DFT results

## Sn2GeSi (Pmm2), +2% biaxial strain in the (001) plane
GFN1-xTB (tight binding) results
remark: without LO-TO splitting
highest-frequency Γ mode without LO–TO splitting: 339 cm^-1

## RuPbAs2 (R3m), at 4 GPa
PBEsol results
density of states within about 0.2 eV of the Fermi energy: 0.742 states/eV per atom

## MnP-type MoAs (Pnma)
PBEsol results
density of states within about 0.2 eV of the Fermi energy: 0.626 states/eV per atom

## TiZrSe4, isolated sheet, -0.5% biaxial strain in its plane
PBEsol results
vacuum work function: 5.36 eV

## Cd3ZnTe4 (P-43m)
PBE0@PBE results
calculated direct gap Eg,dir: 2.336 eV

## ZrSnSe4 (Cmmm), at 1.5 GPa
r2SCAN results
maximum first-shell bond length around selenium: 2.765 Å
dilatation ΔV/V: -2.261 %

## PbBaH6 (R-3m), at 12 GPa
PBEsol results
remark: doubtful
density of states within about 0.2 eV of the Fermi energy: 0.013 states/eV per atom

## SnZnCu2S4 (Pmn21)
HSE06 results
calculated direct gap Eg,dir: 1.283 eV

## GaIn5Te2Se4 (P3m1), +0.5% uniaxial strain along [11-20]
PET-OMat-S+D3(BJ) (machine-learned potential) results
volume: 30.4 Å3/atom

## RuO2 (P42/mnm), at 9 GPa
LAK results
density of states within about 0.2 eV of the Fermi energy: 0.439 states/eV per atom

## WMoN2 (P-6m2), P-6m2 order with 62% unlike pairs
PET-OMAD-S (machine-learned potential) results
volume: 10.0 Å3/atom

## rutile-type ZrO2
PET-OMat-S (machine-learned potential) results
arithmetic mean of the Voigt and Reuss shear moduli: 85.73 GPa
VRH Young's modulus: 224.3 GPa
elastic modulus C11: 230.6 GPa
elastic modulus C12: 175.5 GPa
elastic modulus C13: 137.5 GPa
elastic modulus C33: 428.9 GPa
experiment: ZrO2 (P21/c): Young's modulus = 244 GPa (powder, compiled measurements extrapolated to zero porosity); ZrO2 (phase not stated): shear modulus = 95 GPa (ceramic, 298 K, dense, CaO-stabilised)